First-principles data

formula; space group; case; method; bulk modulus [GPa]; expt.
Pt5Sn2; P4/mmm; -; MACE-MPA-0 (machine-learned potential); 158; -
NiAg3; P63/mmc; -; EAM (force field); 114; -
CsGaCl3; Pm-3m; started as Pm-3m; SevenNet-0 (machine-learned potential); 27; -
Cr5Al2C3; R-3m; -; SevenNet-l3i5 (machine-learned potential); 199; -
Ru4W; I4/m; -; SevenNet-l3i5 (machine-learned potential); 293; -
In5NiMn4; P4/mmm; -; PET-OMat-S (machine-learned potential); 68; -
ZrTi4Se10; P-3m1; -; r2SCAN+D3(BJ); 36; -
Pb3Pd2; P6_3/mmc; -; PET-OMAD-S (machine-learned potential); 74; -
In4SbSe3; I4/mmm; -; PET-OMAD-S (machine-learned potential); 57; -
B2 RuHf; Pm-3m; -; WC; 218; -
Sn2In4Ag2Au3Cu; Amm2; -; PET-MAD-S 1.6 (machine-learned potential); 72; -
PtCu3RuTa; Cm; Cm chemical order, 42% hetero-pairs; PET-MAD-S 1.6 (machine-learned potential); 219; -
CuCoTi; P4/nmm; -; MACE-MPA-0 (machine-learned potential); 149; -
HfMoCo2Si4; Pmmm; -; HSE06; 185; -
AuAgMg2Se4; Cmmm; -; MACE-MPA-0 (machine-learned potential); 51; -
Hg2Mg2SSe3; P3m1; at the lattice parameters of Mg2Cd2SSe3; MACE-MPA-0 (machine-learned potential); 45; -
Sn2RuNiLa; P4/nmm; -; PET-OMat-S (machine-learned potential); 98; -
calcium titanate-type Al2MgO4; -; -; PBEsol; 208; bulk modulus 219 GPa (powder, synchrotron X-ray diffraction in a diamond anvil cell)
AgYO2; P6_3/mmc; -; HSE06; 113; -
UAs; Fm-3m; -; SevenNet-l3i5 (machine-learned potential); 91; bulk modulus 100.7 GPa (6-coordinated)
Y5P4S; Immm; -; PBEsol; 94; -
Ga4CuNi2Pt; P4mm; -; r2SCAN; 158; -
Ni6FeCo2; C2/m; -; EAM (force field); 172; -
monoclinic Nb6C5; -; -; SevenNet-l3i5 (machine-learned potential); 233; -